Crystal & Symmetry & Case & Functional & Remark & Result & measured \\
\hline
ordered Hf$_{0.5}$Ti$_{0.5}$Cl$_4$ & P2 & - & SevenNet-l3i5+D3(BJ) (machine-learned potential) & - & frequency of the lowest Γ-point optical mode (negative values denote imaginary frequencies) 43.98 cm^-1 & - \\
TiSnPt$_2$S$_8$ & C2/m & - & PET-OMat-S (machine-learned potential) & - & volume per atom 21.5 Å³/atom & - \\
SnWO$_5$ & Pmn2$_1$ & -3.6% uniaxial deformation along [001] & GGA-PBEsol & - & lattice parameter along the a axis 3.858 Å; cell length b 3.874 Å; cell length c 12.97 Å; ρ$_{calc}$ 6.554 g cm⁻³; nearest-neighbor distance averaged over all atoms 1.879 Å; shortest O–X distance (X in the first shell) 1.775 Å & - \\
Sr$_2$ZrTiO$_6$ & I4/m & -0.75% uniaxial deformation along [110] & r²SCAN & doubtful & m$_h$* (harmonic average over directions) 1.924 m₀ & - \\
ordered W$_{0.125}$Mo$_{0.875}$N & P-6m2 & +1% uniaxial deformation along [0001] & GGA-PBEsol & - & lattice parameter along the a axis 2.826 Å; cell length c 22.87 Å; ρ$_{calc}$ 10.15 g cm⁻³; nearest-neighbor distance averaged over all atoms 2.148 Å; shortest N–X distance (X in the first shell) 2.123 Å; largest N–ligand distance in the first coordination shell 2.238 Å & - \\
ordered GaSe$_{0.25}$S$_{0.75}$ & P3m1 & - & DFT-LDA & - & volume per atom 21.5 Å³/atom & - \\
W3Ta5 & P2/m & +4.5% shear strain between [001] and [010] & PET-MAD-S 1.6 (machine-learned potential) & - & strain-induced change in total energy 5.268 meV atom⁻¹; τ 2.263 GPa & - \\
BaSrTi$_2$O$_6$ & Imm2 & -0.75% biaxial strain parallel to (001) & GGA-PBEsol & - & largest Ba–ligand distance in the first coordination shell 2.874 Å; ε$_{zz}$ (z normal to the (001) plane) 0.467 % & - \\
HfSi$_2$GeO$_8$ & P-1 & at p = 12 GPa & LAK & - & computed minimum direct energy gap 4.006 eV & - \\
Y$_2$AlBN$_4$ & Pm & - & GW (G₀W₀@PBE) & - & computed minimum direct energy gap 1.294 eV & - \\
Ba2RuNbO6 & P4/mmm & +0.8% biaxial strain in the (110) plane & GGA-PBE & - & magnetic moment 0.13 Bohr magnetons per atom & - \\
GaAlNAs & P3m1 & - & GGA-PBE & - & lattice parameter along the a axis 3.609 Å; cell length c 18.01 Å; ρ$_{calc}$ 4.553 g cm⁻³; nearest-neighbor distance averaged over all atoms 2.102 Å & - \\
AgAlTe2 & I-42d & +1.5% biaxial strain in the (001) plane & DFT-LDA & - & effective mass of electrons 0.09 m₀ & - \\
rock salt AlSb & - & - & GGA-PBE & - & DOS within ~0.2 eV of E$_F$ 0.570 states/eV per atom; average band velocity magnitude at E$_F$ 8.894 10⁵ m/s & - \\
In$_2$NAs & P3m1 & - & r²SCAN & doubtful: it includes the strain energy of another functional's geometry & E$_{form}$ 0.00 eV atom⁻¹ & - \\
HfSeS & - & 2D form & rSCAN & doubtful & IP 6.19 eV & - \\
Ti$_3$C$_2$Ge MAX phase & - & - & GGA-PBE & - & DOS within ~0.4 eV of E$_F$ 0.319 states/eV per atom & - \\
ScInGaN$_3$ & P-3m1 & at the lattice parameters of ScInAlN$_3$ & GGA-PBE & - & frequency of the lowest Γ-point optical mode (negative values denote imaginary frequencies) 77.73 cm^-1 & - \\
stannite Cu$_2$ZnGeSe$_4$ & - & - & vdW-DF2 & doubtful: it includes the strain energy of another functional's geometry & E$_{form}$ -0.24 eV atom⁻¹ & - \\
Sb$_2$S$_3$ & R-3m & +1.5% biaxial (0001) strain at constant perpendicular cell length & HSE & - & computed band gap E$_g$ 0.62 eV & unstrained Sb2S3 (orthorhombic stibnite, Pnma): band gap 1.7 eV (single crystal, optical absorption) \\
TaTi$_3$Si$_4$ & Pmmm & at the lattice parameters of ZrTi$_3$Si$_4$ & GGA-PBE & - & DOS within ~0.2 eV of E$_F$ 0.616 states/eV per atom & - \\
HfTa$_2$C$_2$Si & P3m1 & - & GGA-PBE & - & DOS within ~0.2 eV of E$_F$ 0.414 states/eV per atom & - \\
VCl$_3$ & R-3 & - & r²SCAN+rVV10 & not the ground state & maximum atom-resolved spin moment 1.753 Bohr magnetons & - \\
Ga2Al3As5 & R3m & - & GGA-PBE & - & volume per atom 23.8 Å³/atom & - \\
InTe & Fm-3m & at 1 GPa & PET-OMat-S (machine-learned potential) & without LO-TO splitting & maximum zone-center phonon frequency (no LO-TO splitting) 73 cm^-1 & - \\
NaLiClBr & R3m & at p = 1.5 GPa & optB88-vdW & - & volume per atom 20.5 Å³/atom & - \\
PbCaZr2O6 & P4/mmm & - & GGA-PBE & - & volume per atom 14.4 Å³/atom & - \\
YSc$_2$InP$_4$ & I4/mmm & - & GGA-PBEsol & - & DOS within ~0.2 eV of E$_F$ 0.147 states/eV per atom; shear modulus (VRH average) 50.42 GPa; VRH Young's modulus 128.3 GPa; elastic tensor component C$_{11}$ 200.2 GPa; elastic tensor component C$_{12}$ 37.88 GPa; elastic tensor component C$_{13}$ 46.90 GPa & - \\
PdSe$_2$ & Pbca & - & rev-vdW-DF2 & doubtful: the cell's symmetry or starting geometry may have kept it from a lower structure & computed band gap E$_g$ 0.00 eV & band gap 0.4 eV (orthorhombic, polycrystal, thermal gap, p-type) \\
delafossite CuRhO$_2$ & - & [0001]–[1-100] shear strain: +1.5% & GGA-PBEsol & without LO-TO splitting & maximum zone-center phonon frequency (no LO-TO splitting) 688 cm^-1 & - \\
SrZnRuO$_4$ & I4mm & - & GGA-PBEsol & - & E$_{form}$ -1.44 eV atom⁻¹ & - \\
vacancy-ordered double perovskite Cs$_2$SnCl$_6$ & - & +1.5% biaxial strain parallel to (001) & PET-MAD-S 1.6 (machine-learned potential) & - & strain-induced change in total energy 0.603 meV atom⁻¹; average in-plane stress (tensile positive) 0.208 GPa & - \\